MgSnF6 (space group Fm-3m)
functional: r2SCAN
calculated least direct gap: 6.13 eV
calculated band gap with spin-orbit coupling: 6.12 eV

Ba2Ag3In6 (space group P-62m)
functional: r2SCAN
shear modulus: 17.5 GPa
Young's modulus: 46.6 GPa
Poisson ratio: 0.33
density: 6.98 g/cm³
hydrostatic bulk modulus: 45.3 GPa
universal anisotropy index: 0.05

Cu5AgAu4 (space group Pmmm)
functional: r2SCAN
energy of formation: 0.0 eV per atom

Li2NiTiO4 (space group P2/m)
functional: r²SCAN+U
mean electron mass: 1.90 electron masses

CrFeIr2 (space group Pmm2)
functional: r2SCAN
nearest neighbours (Cr–Ir): 2.63 Å
nearest neighbours (Fe–Ir): 2.63 Å

LaSiBi (space group Cmcm)
functional: r²SCAN+rVV10
absorption of a small sphere in water (400 to 700 nm): 15 μm²/μm³
absorption of a small sphere in water (700 to 1350 nm): 7.2 μm²/μm³

Ca3Ga2Ge3 (space group Cmcm)
functional: r2SCAN
electrons per atom (filled shells, Ga 4s): 1.2
band centre from the Fermi level (filled shells, Ga 4s): -6.82 eV
electrons per atom (filled shells, Ga 4p): 2.5
band centre from the Fermi level (filled shells, Ga 4p): -3.06 eV
electrons per atom (filled shells, Ge 4s): 1.4
band centre from the Fermi level (filled shells, Ge 4s): -8.66 eV

Y3CoGa3 (space group C2/m)
functional: r2SCAN
electrons per atom (filled shells, Ga 4p): 2.5
band centre from the Fermi level (filled shells, Ga 4p): -1.93 eV

RbCrCl3 (space group P-1)
functional: r²SCAN+U+rVV10
elastic constant (C24): -0.1 GPa
elastic constant (C25): 0.7 GPa
elastic constant (C26): 1.7 GPa
elastic constant (C34): 1.7 GPa
elastic constant (C35): -1.2 GPa
elastic constant (C36): -0.8 GPa

Hf6FeTe2 (space group P-62m)
functional: r2SCAN
electrons per atom (filled shells, Te 5p): 4.1
band centre from the Fermi level (filled shells, Te 5p): -5.50 eV

orthorhombic I
functional: HSE06
calculated band gap: 1.7 eV
measured: band gap 1.3 eV

Y6AlS5 (space group C2/m)
functional: r2SCAN
plasma frequency: 4.09 eV
rms Fermi velocity: 6.54 ×10⁵ m/s
resistivity times mean free path: 19.8 ×10⁻¹⁶ Ω m²
lowest plasma frequency: 3.94 eV
highest plasma frequency: 4.33 eV
resistivity times mean free path along best axis: 18.3 ×10⁻¹⁶ Ω m²

YCu8Al4 (space group I4/mmm)
functional: r2SCAN
field gradient Vzz (Y): 2.25 ×10²¹ V/m²
field gradient's asymmetry (Y): 0.00
field gradient Vzz (Al): -1.05 ×10²¹ V/m²
field gradient's asymmetry (Al): 0.34
quadrupole coupling size (Al): 3.72 MHz
highest NQR line (Al): 1.09 MHz

Tl2Np2PuS6 (space group C2/m)
functional: r²SCAN+rVV10
plasma frequency: 0.74 eV
rms Fermi velocity: 1.60 ×10⁵ m/s
resistivity times mean free path: 156 ×10⁻¹⁶ Ω m²
lowest plasma frequency: 0.02 eV
highest plasma frequency: 0.97 eV
resistivity times mean free path along best axis: 93.3 ×10⁻¹⁶ Ω m²

Mn2PaTaO8 (space group Imm2)
functional: HSE06
calculated least direct gap: 1.90 eV
calculated band gap with spin-orbit coupling: 1.77 eV

La2Pd6AuB (space group C2/m)
functional: r2SCAN
reflectance (450 nm): 46 %
reflectance (550 nm): 49 %
reflectance (633 nm): 53 %
reflectance (650 nm): 54 %

Ti7Rh4Ir2B8 (space group Pm)
functional: r2SCAN
electrons per atom (filled shells, B 2p): 2.6
band centre from the Fermi level (filled shells, B 2p): -4.61 eV

Sr3CrSn2O9 (space group C2/m)
functional: r²SCAN+U
electron mass (along b): 1.1 m_e
electron mass (at 2° from the normal to the ab plane): 40 m_e

La2Si (space group Pnma)
functional: r2SCAN
magnetisation: 0.23 T
spin polarisation at Fermi level: 31 %

NbW2Ir3 (space group P4/mmm)
functional: r2SCAN
plasma frequency: 7.13 eV
rms Fermi velocity: 7.52 ×10⁵ m/s
resistivity times mean free path: 7.57 ×10⁻¹⁶ Ω m²
lowest plasma frequency: 5.53 eV
highest plasma frequency: 7.80 eV
resistivity times mean free path along best axis: 6.18 ×10⁻¹⁶ Ω m²

Rb2Al2O(BO3)2 (space group P2_1/c)
functional: r2SCAN
mean electron mass: 0.51 electron masses

LuCuSn (space group P6_3mc)
functional: r2SCAN
resistivity times mean free path along worst axis: 112 ×10⁻¹⁶ Ω m²

YScTe2 (space group R-3m)
functional: r²SCAN+rVV10
electrons per atom (filled shells, Y 4d): 2.3
electrons per atom (filled shells, Sc 3d): 2.0
band centre from the Fermi level (filled shells, Sc 3d): -2.72 eV
electrons per atom (filled shells, Te 5s): 1.6
band centre from the Fermi level (filled shells, Te 5s): -13.00 eV
electrons per atom (filled shells, Te 5p): 4.6

C16H36Ag2N4O5 (space group C2)
functional: r²SCAN+rVV10 shifted to the HSE06 gap
refractive index at long wavelengths: 1.61
electronic permittivity: 2.59
refractive index at 589 nm: 1.63
birefringence at long wavelengths: 0.050
birefringence at 589 nm: 0.054
Abbe number: 53